First-principles data

## TaWCrC in #164, ordered, space group P-3m1, 0% unlike pairs
rSCAN results
density of states within about 0.4 eV of the Fermi level: 0.718 states/eV per atom

## δ′-dititanium nitride, under biaxial strain of -1.5% in the (001) plane
LDA results
volume: 11.8 Å³/atom
experimental value: unstrained Ti2N (I41/amd): volume 12.58 Å³/atom (diffraction)

## WMoS4, 2D sheet, uniaxially strained in-plane by +1.5%, normal to a shortest lattice vector, remaining dimensions unchanged
GGA-PBEsol results
energy relative to the unstrained cell: 2.698 meV/atom
uniaxial stress, positive in tension: 2.112 N/m

## CsLiCrO4 in F-43m
PBE+U results
Poisson's ratio (Hill average): 0.341
longitudinal speed of sound in a polycrystal: 4.103 km/s
transverse speed of sound in a polycrystal: 2.017 km/s
elastic Debye temperature: 249.0 K

## HfZrTi2O8 in #89, ε = -4.5% along [110], all other strain components zero
MACE-MPA-0 (machine-learned potential) results
energy relative to the unstrained cell: 20.97 meV/atom
uniaxial stress, positive in tension: -14.61 GPa

## PdNiTe4 in #10
vdW-DF-C09 results
energy of formation: -0.18 eV/atom

## Tl2SnGeCl6 in Pm
r²SCAN results
energy of formation: -1.10 eV/atom

## BiCuSeO in #129, P = 16 GPa
LDA results
volume: 14.7 Å³/atom

## molybdic anhydride (MoO3), 2D sheet, biaxial in-plane strain ε = +1%
LDA results
ionization energy: 8.83 eV

## SnNCl in #156, ε = -3% along [1-100], all other strain components zero
PBE+D3 results
energy relative to the unstrained cell: 9.331 meV/atom
uniaxial stress, positive in tension: -5.680 GPa

## KDyS2 in #166
GGA-PBE results
computed band gap: 0.00 eV

## GaAl2PAs2 in #156, P = 0.5 GPa
GGA-PBEsol results
change in volume: -0.641 %

## Cd2SbVAs4 in #25
GGA-PBEsol results
volume: 26.3 Å³/atom

## HfTi3O8 in #21
LDA results
computed band gap: 2.21 eV

## Pb3Ge2Se5 in R-3m, at 0.5 GPa
PET-OMat-S (machine-learned potential) results
volume: 26.7 Å³/atom

## NbSnC2 in #115
MACE-MPA-0 (machine-learned potential) results
lowest optical phonon at the zone centre (negative if imaginary): 89.63 cm⁻¹